{"compound": "orthorhombic PbSnS2", "space_group": "Amm2, #38", "method": "r2SCAN+rVV10+SOC", "calculated band gap [eV]": 0.7, "observed": "PbSnS2 (Pnma): optical gap 1.05 eV"}
{"compound": "ZrTiSe2Te2", "space_group": "P3m1", "system": "-1% uniaxial strain along [11-20]", "method": "rVV10", "volume [Å³ per atom]": 27}
{"compound": "monoclinic Cu2SiS3", "space_group": "Cc, #9", "system": "(001) in-plane biaxial strain of +1.5%", "method": "B3LYP", "calculated band gap [eV]": 2.8, "observed": "unstrained Cu2SiS3 (Cc): band gap 2.56 eV (powder)"}
{"compound": "hexagonal Co3Zn", "space_group": "P-6m2, #187", "method": "PBEsol", "elastic constant C12 [GPa]": 198.8, "elastic constant C13 [GPa]": 106.1, "elastic constant C33 [GPa]": 360.5, "elastic constant C44 [GPa]": 87.93, "largest spin moment on one atom [μB]": 1.542, "Poisson's ratio (Hill average)": 0.333}
{"compound": "orthorhombic Sc2Co3Ir3B4", "space_group": "Cmmm, #65", "method": "GAM", "formation energy [eV per atom]": -0.4}
{"compound": "cubic TiNbMn4", "space_group": "F-43m, #216", "method": "LDA", "magnetic moment [μB per atom]": 0.0}
{"compound": "orthorhombic In6AsSb5", "space_group": "Pmm2, #25", "system": "lattice parameters set to Ga6AsSb5 values", "method": "r2SCAN50", "calculated smallest direct gap [eV]": 3.134}
{"compound": "cubic TiCu2Zn", "space_group": "Fm-3m, #225", "method": "PBEsol", "elastic constant C44 [GPa]": 108.0, "Poisson's ratio (Hill average)": 0.326}
{"compound": "CaPd2PSb", "space_group": "I4mm", "method": "PBEsol", "calculated band gap [eV]": 0.0}
{"compound": "orthorhombic InGa3As2Sb2", "space_group": "Amm2, #38", "method": "r2SCAN+D4", "volume [Å³ per atom]": 27}
{"compound": "monoclinic HfTi2GeO8", "space_group": "P2/m, #10", "method": "PBEsol", "volume [Å³ per atom]": 11}
{"compound": "tetragonal SrNi2In2", "space_group": "I4/mmm, #139", "method": "PBEsol", "bulk modulus [GPa]": 78}
{"compound": "orthorhombic AgScAu2Si2", "space_group": "Amm2, #38", "method": "r2SCAN", "volume [Å³ per atom]": 18}
{"compound": "VCo3Ga2", "space_group": "Cmmm", "method": "PBEsol", "magnetic moment [μB per atom]": 0.3}
{"compound": "In3GaSe6", "space_group": "R3", "method": "r2SCAN", "volume [Å³ per atom]": 25}
{"compound": "Sc2AsS", "space_group": "R-3m", "method": "r2SCAN", "resistivity from phonons at 300 K (in the basal plane) [μΩ cm]": 19.17, "resistivity from phonons at 300 K (along c) [μΩ cm]": 17.36, "electron-phonon coupling constant λ": 0.318, "electrons' mean free path at 300 K [nm]": 7.892}
{"compound": "orthorhombic SrZn2Al2", "space_group": "Fmmm, #69", "method": "MS-B86bl", "density of states within about 0.4 eV of the Fermi level [states/eV per atom]": 0.380}
{"compound": "rhombohedral Rh4Bi4Se3S", "space_group": "R3, #146", "system": "-0.8% [11-20] uniaxial strain", "method": "optB88-vdW", "calculated band gap [eV]": 0.2}
{"compound": "trigonal Rh2In2Sn", "space_group": "P-3m1, #164", "system": "(0001) in-plane biaxial strain of -1.5%", "method": "optB86b-vdW", "volume [Å³ per atom]": 19}
{"compound": "monoclinic Fe8CoNi3", "space_group": "C2/m, #12", "method": "SevenNet-l3i5 (machine-learned potential)", "volume [Å³ per atom]": 12}
{"compound": "NaSeO4", "space_group": "P-1", "method": "MACE-MPA-0 (machine-learned potential)", "bulk modulus [GPa]": 28}
{"compound": "monoclinic Sn4Si3Ge3", "space_group": "Cm, #8", "method": "SevenNet-0 (machine-learned potential)", "bulk modulus [GPa]": 54}
{"compound": "rhombohedral Ge4SSeTe2", "space_group": "R3m, #160", "system": "(0001) in-plane biaxial strain of -0.5%", "method": "rev-vdW-DF2", "energy relative to the unstrained cell [meV/atom]": 0.364, "mean in-plane stress, positive in tension [GPa]": -0.458}
{"compound": "tetragonal LiCuSc2Te4", "space_group": "I-42m, #121", "method": "optB88-vdW", "lowest optical phonon at the zone centre (negative if imaginary) [cm⁻¹]": 25.43}